DFT results

1. tetragonal Y$_{3}$AsTe$_{2}$ (I4/mmm, no. 139): DFT-r2SCAN bulk modulus K 67 GPa
2. orthorhombic V$_{11}$Ge$_{8}$ (Pnma, no. 62): DFT-r2SCAN (remark: the magnetic order is undecided) largest site-resolved magnetic moment 1.39 μ_B, magnetisation μ$_{0M}$ 0.00 T, abs(P(E$_{F}$)) 0.00 %
3. cubic K$_{5}$C$_{3}$N$_{6}$ (Im$\bar{3}$m, no. 229): DFT-r2SCAN formation energy per atom -0.47 eV/atom
4. orthorhombic AlIr$_{3}$(010) slab (Imm2, no. 44): DFT-r2SCAN E$_{surf}$ 2.14 J/m2
5. Ni3Mo2O8(SeO3) (P-1): r2SCAN+U formation energy per atom -1.55 eV/atom
6. monoclinic Ti$_{4}$Bi$_{2}$O$_{11}$ (C2/m, no. 12): DFT-HSE06 conduction-band DOS effective mass from HSE06 1.02 m0, electron complexity factor (HSE06) 0.9, smallest principal electron effective mass (HSE06) 0.93 m0, effective mass m* of electrons along the axis of largest mass from the HSE06 hybrid functional 1.23 m0, smallest HSE06 direct gap between the first and second conduction bands near the band edge 0.15 eV, assured n-type complexity factor calculated with the HSE06 hybrid functional 0.9
7. monoclinic YSiTe$_{3}$ (P2$_{1}$/m, no. 11): r2SCAN+rVV10 formation energy per atom -0.69 eV/atom
8. nickeline (NiAs), (11$\bar{2}$2) facet, no spin: DFT-PBEsol E$_{surf}$ 1.03 J/m2
9. tetragonal CrGdO$_{4}$ (I4$_{1}$/amd, no. 141): r2SCAN+U magnetisation μ$_{0M}$ 1.14 T, lowest energy among non-FM spin configurations, referenced to FM 2 meV per magnetic atom; vs measured: saturation moment per atom = 1.312 μB (powder, 4 K, SQUID magnetometry at 9 T)
10. trigonal Ga$_{4}$K$_{2}$O$_{7}$ (P$\bar{3}$1m, no. 162): r2SCAN+rVV10 hydrogenic donor binding energy 55.4 meV, donor Bohr radius 12.8 Å, ε$_{static}$ (point-charge screening) 10.2
11. Ba2La2Se5 (Cmcm), (130) surface: r2SCAN+rVV10 E$_{surf}$ 0.56 J/m2
12. Sc2S (P-3m1): r2SCAN+rVV10 magnetic moment per atom 0.00 μ_B/atom
13. Cu2InBS4 (I-4): the study of doping limits (r2SCAN, against HSE06's band edges) n-type dopability limit below the conduction-band minimum (CBM) 1.19 eV, Fermi-level limit for hole doping, measured upward from the top of the valence band -0.11 eV, lower of the n-type and p-type doping limits -0.11 eV
14. monoclinic AuI$_{3}$ (P2$_{1}$/c, no. 14): r2SCAN+rVV10 crystal density 6.29 g/cm³, energy relative to competing phases 19 meV per atom, atomization energy per atom 2.07 eV/atom
15. rhombohedral GaNaO$_{2}$ (R$\bar{3}$m, no. 166): the study of doping limits (r2SCAN, against HSE06's band edges) n-type dopability limit below the conduction-band minimum (CBM) 0.33 eV, Fermi-level limit for hole doping, measured upward from the top of the valence band 0.84 eV
16. NaGdGeO4 (Pnma): a learned potential, harmonic, on a structure that the potential relaxed and DFT didn't wavenumber of the lowest-lying q = 0 optical phonon computed with an ML potential (negative for an unstable mode) 61 cm-1, highest zone-centre mode wavenumber from an ML force field neglecting LO/TO splitting 840 cm-1, lowest cell-doubling zone-boundary phonon frequency (MLIP, imaginary modes shown as negative) 40 cm-1, MLIP minimum phonon frequency ω$_{min}$ (negative if imaginary, otherwise 0) 0 cm-1, highest phonon wavenumber calculated with a machine-learning force field 846 cm-1, average phonon frequency from a machine-learning interatomic potential 345 cm-1